Simulation summary

Task: estimate the GFN1-xTB (tight binding) result for a free-standing 2D crystal of ordered Zr₀.₅Ti₀.₅Se₂ (under an in-plane biaxial strain of -0.8%) (remark: without LO-TO splitting).
Answer: highest-frequency Γ mode without LO–TO splitting 246 1/cm

Q: What does PET-OMat-S (machine-learned potential) give for TiZnBr₆ (space group R3̄, no. 148)?
A: The volume is 27.6 A^3/atom.

Task: estimate the optB88-vdW result for Si7Ge4Sn3 (space group Cm) (+3.6% biaxial strain in the (010) plane).
Answer: volume 26.0 A^3/atom

Q: What does MEAM (force field) give for rock-salt titanium nitride (space group Fm3̄m, no. 225) (+2.4% (111) biaxial strain, out-of-plane dimension fixed)?
A: The E(ε) − E(0) is 24.35 meV/atom and the ⟨σ∥⟩ (tension positive) is 16.05 GPa.

Task: estimate the PBEsol result for ordered CdS₀.₇₅Te₀.₂₅ (space group P3m1, no. 156).
Answer: C44 12.45 GPa, Hill-averaged Poisson ratio 0.374, longitudinal wave velocity of the polycrystalline aggregate 3.783 km/s, aggregate shear-wave velocity VS 1.699 km/s and Debye temperature from elastic wave velocities 190.3 K

Q: What does SevenNet-l3i5 (machine-learned potential) give for AlGa₂ScO₆ (space group R3, no. 146)?
A: The formation energy from the elements is -2.52 eV per atom.

Task: estimate the AM05 result for a sheet of SnTe2.
Answer: work function Φ 4.98 eV

In experiments on MoTe2 (P63/mmc), the smallest direct gap is 1.06 eV (roughly, as the A exciton's energy, at an unstated temperature, by spectroscopic ellipsometry, on exfoliated multilayer flakes).
Q: What does GW (G0W0@PBE) give for hexagonal molybdenum ditelluride (uniaxially strained by +3.6% along [11̄00])?
A: The theoretical minimum direct band gap is 1.121 eV.

Q: What does PET-OMat-S (machine-learned potential) give for In₄Sb₃N (space group P4̄3m, no. 215)?
A: The formation energy from the elements is 0.09 eV per atom.

Task: estimate the rev-vdW-DF2 result for WZr₂SnSe₈ (space group P3m1, no. 156) (fixed SnZr₂WS₈ cell).
Answer: electronic DOS in a window of about ±0.4 eV centered on the Fermi energy 0.271 states/eV per atom

Q: What does PBEsol give for In₄AsN₃ (space group P4̄3m, no. 215) (uniaxially strained by +1.5% along [001])?
A: The E(ε) − E(0) is 0.806 meV/atom and the longitudinal stress in uniaxial tension (+) or compression (−) is 1.056 GPa.

Task: estimate the r2SCAN result for Ga2PAs (space group Cm) (-2% biaxial strain in the (100) plane).
Answer: volume 20.8 A^3/atom

Task: estimate the SevenNet-l3i5 (machine-learned potential) result for Al₂YLaO₆ (space group P4/mmm, no. 123) (uniaxially strained by -1.6% along [001]).
Answer: volume 10.6 A^3/atom

Q: What does r2SCAN give for a free-standing 2D crystal of ordered GeS₀.₅Se₀.₅?
A: The theoretical minimum direct band gap is 1.287 eV.

Task: estimate the PBE result for ordered Ta₀.₅Nb₀.₅As₀.₅P₀.₅ (space group Imm2, no. 44).
Answer: lattice parameter a 3.390 angstrom, unit cell dimension b 3.418 angstrom, c 11.61 angstrom, density 9.374 g/cm³, nearest-neighbor distance averaged over all atoms 2.563 angstrom and shortest bond length from P to its first coordination sphere 2.532 angstrom

Task: estimate the PBEsol result for ZrTaC₂ (space group R3̄m, no. 166) (fixed TaNbC₂ cell).
Answer: lowest zone-center optical phonon frequency (negative if imaginary) 180.7 1/cm

Q: What does LDA give for Sn4C3Ge (space group R3m)?
A: The electronic DOS in a window of about ±0.2 eV centered on the Fermi energy is 0.229 states/eV per atom.

Q: What does PBE+D4 give for ordered Cd₀.₅Zn₀.₅Te (space group P4̄m2, no. 115)?
A: The theoretical minimum direct band gap is 0.913 eV.

Task: estimate the r2SCAN result for oldhamite (calcium sulfide).
Answer: electron band mass 0.42 m_e

Task: estimate the PBE+U result for Eu₄Mg₄Ba₅ (space group I4/m, no. 87).
Answer: formation energy from the elements 0.00 eV per atom

Task: estimate the LDA result for B₃AlN₂As₂ (space group P3m1, no. 156).
Answer: electronic DOS in a window of about ±0.2 eV centered on the Fermi energy 0.022 states/eV per atom

Q: What does LDA give for B₂NP (space group P3m1, no. 156)?
A: The bulk modulus B0 is 230 GPa.

Experimentally, CsBr (Pm-3m) has a band gap of 7.3 eV.
Q: What does GW (G0W0@PBE) give for CsCl-type cesium bromide (space group Pm3̄m, no. 221)?
A: The theoretical minimum direct band gap is 6.938 eV.

When unstrained BiMgK (P4/nmm) is measured, the band gap is 0.02 eV (single crystal, 5.2 K, scanning tunnelling spectroscopy).
Task: estimate the r2SCAN0 result for BiMgK (space group P4/nmm, no. 129) ([100], [001] shear strain component = +1.5%).
Answer: theoretical Eg 1.87 eV

Task: estimate the PBE+U result for CdMnZnS3 (space group Imm2) (-0.75% biaxial strain in the (001) plane).
Answer: maximum spin magnetic moment on a single atom 4.466 μ_B

Experiment gives SiC (phase not stated) a formation enthalpy of -65.3 kJ/mol (298 K, marked uncertain).
Task: estimate the revPBE result for 2H-silicon carbide (space group P6₃mc, no. 186) (starting prototype: wurtzite).
Answer: formation energy from the elements -0.22 eV per atom

Q: What does SevenNet-0 (machine-learned potential) give for AgNi (space group R3̄m, no. 166)?
A: The Voigt–Reuss–Hill shear modulus is 39.31 GPa, the polycrystalline Young's modulus (Hill) is 107.5 GPa, the energy per atom referenced to the P4/mmm structure is 7.86 meV/atom, the Hill-averaged Poisson ratio is 0.367, the longitudinal wave velocity of the polycrystalline aggregate is 4.422 km/s and the aggregate shear-wave velocity VS is 2.027 km/s.

Task: estimate the r2SCAN result for a free-standing 2D crystal of molybdenum disulfide (MoS₂) (+1.5% uniaxial strain along the shortest lattice vector).
Answer: directionally averaged hole effective mass (harmonic mean) 2.318 m_e, E(ε) − E(0) 2.435 meV/atom and uniaxial stress as force per unit width (positive for tension) 1.856 N/m

In experiments on TiC (Fm-3m), the volume is 10.13 Å³/atom (diffraction).
Q: What does AM05 give for rock-salt titanium carbide?
A: The volume is 9.9 A^3/atom.

Q: What does PBEsol give for GaSbSTe2 (space group Pm)?
A: The volume is 28.2 A^3/atom.

Task: estimate the PBEsol result for Li₅In₃O₄ (space group Pm, no. 6).
Answer: theoretical minimum direct band gap 0.595 eV

Q: What does TPSS give for MoGe (space group P2₁3, no. 198) (fixed RuGe cell)?
A: The electronic DOS in a window of about ±0.2 eV centered on the Fermi energy is 0.691 states/eV per atom.